Calculated properties

## cubic CsPbBr3, sheared by +2.25% between the [001] and [110] axes
GW (G₀W₀@PBE) results
computed energy gap: 2.70 eV

## PbSi3C4 (Amm2), Imm2 order
GFN1-xTB (tight binding) results
computed energy gap: 1.59 eV

## InCl (Cmcm), [010] axis strained uniaxially by +2.4%
DFT-PBEsol results
computed energy gap: 0.78 eV

## AlAs
HSE06@PBE results
computed energy gap: 2.09 eV
measured: band gap 2.15 eV (zincblende, 298 K)

## Ge2SbScSe5, ultrathin sheet
DFT-HSE06 results
computed energy gap: 0.96 eV

## Au5HI4 (I4/mmm)
HSE03 results
computed energy gap: 0.62 eV

## La2CoHfO6 (P4/mmm)
RPBE results
computed energy gap: 0.00 eV

## CsPbBrCl2 (P4/mmm)
DFT-PBEsol results
computed energy gap: 1.51 eV
measured: CsPbBrCl2 (alloy, Pnma): band gap 2.88 eV